First-principles data

Crystal, Symmetry, Case, measured, Theory, Remark, Result
Ni11Ir, P-62m, -, -, r2SCAN, -, density ρ 10.62 g/cc; energy above the convex hull of competing phases 42 meV atom⁻¹; cohesive energy 4.82 eV/atom; Fermi-level density of states 1.46 per eV per atom
V4CP2, P-62m, (10-10)-oriented surface, -, r2SCAN, -, E_surf 2.27 J m-2
Fe7Ni2Al, P4/mmm, -, -, r2SCAN, -, E_form -0.15 eV/atom
Cr2Mn, P-3m1, -, -, r2SCAN+rVV10, -, E_form 0.06 eV/atom
Y2VTe5, C2/m, -, -, r2SCAN+rVV10, -, E_form -1.22 eV/atom
Th2HfO6, P2/c, (011) surface, -, r2SCAN, -, E_surf 1.31 J m-2
Ni2Mo3O8, P63mc, -, -, HSE06, -, V/N 10.8 Å^3/atom
Eu3Dy2Si3, P4/mmm, -, -, r2SCAN, 4f moments left out; the magnetic order is undecided, net magnetic moment μ 0.00 μB/atom
TiVSi4, P6422, -, -, derived from the RPA on the volume (on r2SCAN's orbitals), -, ρ_RPA 4.35 g/cc
MgAl2SbAsSe4, R3m, -, -, HSE06, -, calculated bandgap energy 1.71 eV
SbSe3, P-1, -, -, r2SCAN+rVV10, -, density ρ 5.21 g/cc; energy above the convex hull of competing phases 24 meV atom⁻¹; cohesive energy 2.88 eV/atom
V2MoO8, P21/m, -, V2MoO8 (Cmm2): volume = 13.18 Å³/atom (diffraction), r2SCAN+rVV10, -, V/N 12.4 Å^3/atom